First-principles data

HgBeTe2 (I-42d) / HSE06 with spin-orbit coupling where it matters, at 300 K / m*_DOS,h (HSE06): 0.54 m0
(011)-oriented SrNdNi2Ge4 surface (Amm2), spin polarisation off / r2SCAN / surface energy σ: 1.05 J m-2
LuPb2 (I4/mmm) / r2SCAN / average volume per atom: 27.9 Å³/atom; vs experimental value: volume 30.03 Å³/atom (diffraction)
BaSiSe3 (C2/m) / r2SCAN+rVV10 / average volume per atom: 28.3 Å³/atom
BaGa (R-3m) / vdW-DF-cx / formation energy from the elements: -0.41 eV/atom
(101)-oriented PrPd2Al surface (Pnma) / RPBE / DFT-RPBE adsorption energy Ead of molecularly adsorbed H2S: -0.43 eV
Ba7Sr8PrO16 (R-3m) / r2SCAN0 (remark: 4f levels left out) / computed electronic band gap: 0.00 eV
Ti2Nb2C3 (R-3m) / r2SCAN / average volume per atom: 11.8 Å³/atom
Au2WO4 (P-1) / HSE06 / computed electronic band gap: 1.91 eV
(100)-oriented orthorhombic CaTiO3 surface (Pnma) / r2SCAN / surface energy σ: 1.15 J m-2
Ba6Sb3O2 (C2/m) / r2SCAN / computed smallest direct gap: 0.43 eV / bandgap calculated with spin–orbit coupling (SOC): 0.41 eV
RbAg4Cd8 (I4/mmm) / r2SCAN / bulk modulus B: 55 GPa
(20-21)-oriented NaLiBi surface (P-62m) / r2SCAN+rVV10 / surface energy σ: 0.52 J m-2
(0001)-oriented Sn3Se4 surface (R-3m) / r2SCAN / work function φ: 5.29 eV
Li2CdGeSe4 (Pmn2_1) / r2SCAN+rVV10 / bulk modulus B: 37 GPa
SrSn2O3 (Pcca) / G0W0 with the Bethe-Salpeter equation (from r2SCAN) / lowest direct exciton energy (G0W0+BSE): 3.34 eV / computed excitonic binding energy entering the optical bandgap: 0.56 eV